Bi3(TeO6)(BO3) [P63, #173] was studied in optB86b-vdW, where its computed energy band gap equals 2.67 eV.
Within mTASK, La2ZrS5 [Pnma, #62] (on the r2SCAN structure) is found to have a computed energy band gap of 2.23 eV.
Within r2SCANh, beta-NaFeO2 is found to have a computed energy band gap of 4.11 eV.
When AlN (F-43m) is measured, the band gap is 5.4 eV (zincblende, 0 K). Within LDA, zinc blende AlN is found to have a computed energy band gap of 3.25 eV.
Within HSEsol, orthorhombic BaI2 [Pnma] is found to have a computed energy band gap of 4.14 eV.
Experimentally, RbAuCl4 (C2/c) has an optical gap of 2.37 eV (layered ABX4 type, monoclinic, powder absorption spectroscopy). Within rev-vdW-DF2, RbAuCl4 [C2/c, #15] is found to have a computed energy band gap of 1.82 eV.
As measured, Cs2ZnSn3Se8 (P212121) has a band gap of 2.12 eV (orthorhombic). Cs2ZnSn3Se8 [P212121, #19] (on the r2SCAN+rVV10 structure) was studied in G0W0@HSE06, where its computed energy band gap equals 2.66 eV.
Fe2(SeO3)3 [P63/m] was studied in HSE06+D3 (remark: D3 may have made this false), where its computed energy band gap equals 3.70 eV.
In experiments on BeAl2O4 (Pnma), the band gap is 9.0 eV (single crystal, 300 K, estimate from VUV reflection and luminescence excitation spectra). chrysoberyl (BeAl2O4) was studied in LDA, where its computed energy band gap equals 6.66 eV.
In experiments on CsErZnTe3 (Cmcm), the band gap is 2.12 eV (orthorhombic, approximate). CsErZnTe3 [Cmcm, #63] (on the r2SCAN+rVV10 structure) was studied in r2SCAN0 (remark: 4f levels left out), where its computed energy band gap equals 2.97 eV.
In the lab, SrTe (Fm-3m) shows a smallest direct gap of 3.6 eV (optical spectroscopy). Within OFR2, rock salt SrTe [Fm-3m, #225] is found to have a computed energy band gap of 1.91 eV.
Within BEEF-vdW, BaB6 [Pm-3m, #221] is found to have a computed energy band gap of 0.00 eV.